Simulation summary

Formula  Space group  Case  observed  Method  Result
GeC  P6₃/mmc  -  -  PBE+D3(BJ)  volume 18 Å³/atom
Rb₂PbCdCl₆  P4/mmm  -  -  HSE06@PBE  theoretical smallest direct gap 3.030 eV
SnSSe  P3m1  20% unlike-species pairs, P3m1 ordering  -  rev-vdW-DF2  formation energy -0.4 eV/atom
WMoTe4  P-3m1  -  -  HSE06@PBE  theoretical band gap 1.1 eV
VF3  R-3c  -  volume = 12.95 Å³/atom (diffraction)  PBE  volume 14 Å³/atom
Au₂CuSn₃  Cmc2₁  (001) plane strained biaxially by +2%  -  PBE  density of states within about 0.4 eV of the Fermi level 0.386 states/eV per atom; mean in-plane stress, positive in tension 2.527 GPa
ordered PtIn₁.₅Ga₀.₅  P-4m2  +2% strain applied along the [100] axis  -  LDA  volume 20 Å³/atom
Se₂MoO₉  Cmmm  -  -  r²SCAN  theoretical band gap 0.0 eV